Simulation summary

Experimentally, ZnAs2 (monoclinic, P21/c) has a band gap of 1.05 eV (exciton optical spectroscopy). At the rMGGAC level, tetragonal zinc diarsenide (ZnAs₂) in I4₁22 shows a calculated largest Eg near the Fermi energy of 1.255 eV and a calculated ε(lowest unoccupied) − ε(highest occupied) of 1.255 eV.